[GGA-PBEsol] 3C-SiC (No. 216), +1% axial strain in the [110] direction (remark: without LO-TO splitting): maximum zone-center phonon frequency (no LO-TO splitting) = 788 1/cm [lab value: unstrained SiC (3C (zinc blende), F-43m): highest zone-centre phonon 797.5 cm⁻¹ (292 K, FTIR reflectance)]